Within PBE+SOC, In5 Sn1 (R32) ((0001) in-plane biaxial strain of +1%) (remark: doubtful: the k-mesh, or the interpolation on it, may be too coarse) is found to have a mean density of states in a window of roughly ±0.2 eV centred on EF of 0.520 states/eV per atom.

Mo5 Nb1 (Cmmm) ((001) in-plane biaxial strain of -1%) was studied in PBEsol, where its d_max from Mo to its first coordination shell equals 3.204 Å and its (001) out-of-plane strain equals 0.934 %.

Within TPSS, Pt1 Ru2 (P6̄2m) is found to have a mean atomic volume of 14.1 Å3/atom.

Se4 V1 W1 (P2₁/c) (FM) was studied in HSE06, where its largest local magnetic moment (spin contribution) equals 1.884 Bohr magnetons.

Sb4S3Te3 (Immm) was studied in PBE, where its mean atomic volume equals 28.0 Å3/atom.

Within PBEsol, Mn5 Ni4 Pt1 (P4/mmm) is found to have a mean density of states in a window of roughly ±0.2 eV centred on EF of 0.682 states/eV per atom, a spin polarisation in the vicinity of the Fermi level of -44.34 % and a largest local magnetic moment (spin contribution) of 3.510 Bohr magnetons.

Nb2 P3 Ta1 (Cc) was studied in PBE (remark: doubtful: it includes the strain energy of another functional's geometry), where its formation enthalpy equals -1.00 eV/atom.

Within PBEsol, a sheet of In3Se2S is found to have an electron affinity χ of 4.65 eV.

TiAl2 (Cmmm) was studied in PBEsol, where its mean atomic volume equals 15.5 Å3/atom. In experiments on TiAl2 (Cmmm), the volume is 16.09 Å³/atom (diffraction).

trigonal Te (P3121) was studied in PBE+D3(BJ) (remark: doubtful: the gap is so narrow that the bands may be crossed or inverted), where its calculated lowest direct bandgap equals 0.028 eV. Experimentally, it has a band gap of 0.32 eV (298 K).

Within r2SCAN, TiNiSi4 (Amm2) (at 4 GPa) is found to have a mean atomic volume of 12.8 Å3/atom.

Within r2SCAN, B1 In2 O1 Ti4 (P3̄m1) is found to have a total DOS at the Fermi energy of 0.543 states/eV per atom.

C2 Mo1 Re1 Se2 (P2/m) was studied in r²SCAN+rVV10 (remark: doubtful: it includes the strain energy of another functional's geometry), where its formation enthalpy equals 0.64 eV/atom.

ordered Sn₀.₆Ge₀.₄ (P4/mbm) (+0.5% strain applied along the [110] axis) was studied in PBE, where its mean density of states in a window of roughly ±0.2 eV centred on EF equals 0.492 states/eV per atom.

Within PET-MAD-S 1.6 (machine-learned potential), I2 P1 Rb5 (P4/mmm) (remark: doubtful: it relaxed to a cell whose proportions differ from the given one's by over 8%) is found to have a lowest Γ-point phonon frequency excluding acoustic modes (imaginary reported as negative) of -43.87 cm-1.

Within PET-OMat-S (machine-learned potential), L12 Fe₃Ga (Pm3̄m) (-1.6% strain applied along the [001] axis) (remark: without LO-TO splitting) is found to have a highest optical phonon frequency at Γ of 279 cm-1.